compound, symmetry, case, experimental value, functional, remark, net spin moment [Bohr magnetons per atom]
RuFe₂Ni, "P4/mmm, #123", at 15 GPa, -, PBE, -, 1.26
CrFe₃O₆, "R3, #146", +1% biaxial strain in the (0001) plane, -, PBE, -, 0.20
HgBa₂FeO₄, "P4/mmm, #123", -, -, RPBE+U, -, 0.49
cubic SrRuO₃, "Pm3̄m, #221", -, "SrRuO3 (orthorhombic distorted perovskite (GdFeO3 type), Pnma): saturation moment per atom 0.28 μB (high-field magnetization)", SCAN, not the ground state, 0.41
FePb2TaO6, Pmma, -, -, LDA, not the ground state, 0.43
MgFeO3, R-3, +2% uniaxial strain along [0001], -, LDA, -, 0.40
RuNi, "P4/mmm, #123", on the lattice of RuIr, -, PBE, -, 0.00
Be₃MnCoZn₃, "P4̄m2, #115", +3% shear strain between [110] and [001], -, LDA, -, 0.20
MnFePtCo, "P4mm, #99", -4.5% uniaxial strain along [001], -, PBE, -, 2.19
MgMnZnN₃, "Cc, #9", spins ferromagnetic, -, PBE, -, 0.33
FeGeSi, "Ima2, #46", spins ferromagnetic, -, r2SCAN, -, 0.41
LaGdB₁₂, "Fm3̄m, #225", -, -, PBEsol, -, 0.48
Ba₂FeNbO₆, "P4/mmm, #123", -0.8% biaxial strain in the (110) plane, -, LAK, -, 0.48
Hf₄CoCu, "C2/m, #12", -1.5% uniaxial strain along [010], -, PBE, -, 0.13
Rb3NiGe2O7, C2/c, -, -, PBE+U, -, 0.23
Cu₂CdSiO₄, "P3̄m1, #164", -, -, rVV10, -, 0.05